DFT results

Crystal	Symmetry	System	Functional	Remark	Result	experimental value
CdHfO3	R-3	-	HSE06 hybrid DFT	-	average electron effective mass 0.43 m_e	-
Hf2MoWO10 (hafnium molybdenum tungsten oxide)	Pm	+1% equibiaxial strain in (001), other strain components zero	DFT (PBEsol)	-	total energy per atom referenced to zero strain 2.884 meV atom⁻¹; average in-plane stress (tensile positive) 3.986 GPa	-
InGaNSb	P3m1	-	r2SCAN meta-GGA	doubtful: the k-mesh, or the interpolation on it, may be too coarse	D(E) averaged from about 0.2 eV below to about 0.2 eV above E_F 0.275 states/eV per atom	-
ReSTe	P63mc	-	rev-vdW-DF2	-	ΔH_f -0.08 eV/atom	-
LiHf3O6 (lithium hafnium oxide)	Cm	-	r2SCAN meta-GGA	-	ΔH_f -3.45 eV/atom	-
In2PbCl2Br2	C2/m	+2.4% (001) biaxial strain	r2SCAN+rVV10	-	cell length a 15.73 angstrom; b-axis lattice constant 4.386 angstrom; c-axis lattice parameter 7.290 angstrom; ρ_calc 4.842 g/cm^3; average nearest-neighbour interatomic distance 2.981 angstrom; shortest Pb–neighbor distance in the first coordination shell 2.895 angstrom	-
Sc2NbSbO8	Cmmm	-	mTASK	-	direction-averaged hole mass m_h (harmonic mean) 1.924 m_e	-
GeCO4	I-4	-	vdW-DF-cx	-	elastic stiffness coefficient c33 106.3 GPa; elastic stiffness coefficient c44 51.75 GPa; polycrystalline Poisson's ratio ν (Hill average) 0.269; longitudinal sound velocity v_l (polycrystalline) 5.521 km/s; polycrystalline transverse sound velocity 3.104 km/s; Θ_D (elastic) 465.8 K	-
V2Se3	R-3c	-	DFT (PBEsol)	not the ground state; doubtful	D(E) averaged from about 0.2 eV below to about 0.2 eV above E_F 0.772 states/eV per atom	-
Cu2AlInO4 (copper aluminum indium oxide)	R-3m	-	r2SCAN meta-GGA	-	calculated minimum vertical band gap 1.515 eV	-
cubic antiperovskite Ba3SnO	-	+3.6% (110) biaxial strain	DFT-LDA	-	mean atomic volume 31.8 Å³/atom	unstrained Ba3SnO (Pm-3m): volume = 32.34 Å³/atom (diffraction)
GaAl2Sb3 (gallium aluminum antimonide)	P3m1	-	PET-OMat-S (machine-learned potential)	-	B_0 48 GPa	-
intermetallic Co4Pt5Ni	P2/m	-	PET-OMat-S (machine-learned potential)	-	B_0 164 GPa	-
VSn2Se6 (vanadium tin selenide)	C2/m	+2% [010] uniaxial strain	HSE06+D3(BJ)	-	largest atomic spin magnetic moment 1.455 μB	-
Mn4FePtNi4	P4/m	-	HISS	doubtful: it relaxed to a cell whose proportions differ from the given one's by over 8%	calculated band gap 0.00 eV	-
PdNb2S6 (palladium niobium sulfide)	C2/m	+2% [010] uniaxial strain	r2SCAN+rVV10	-	D(E) averaged from about 0.2 eV below to about 0.2 eV above E_F 0.107 states/eV per atom	-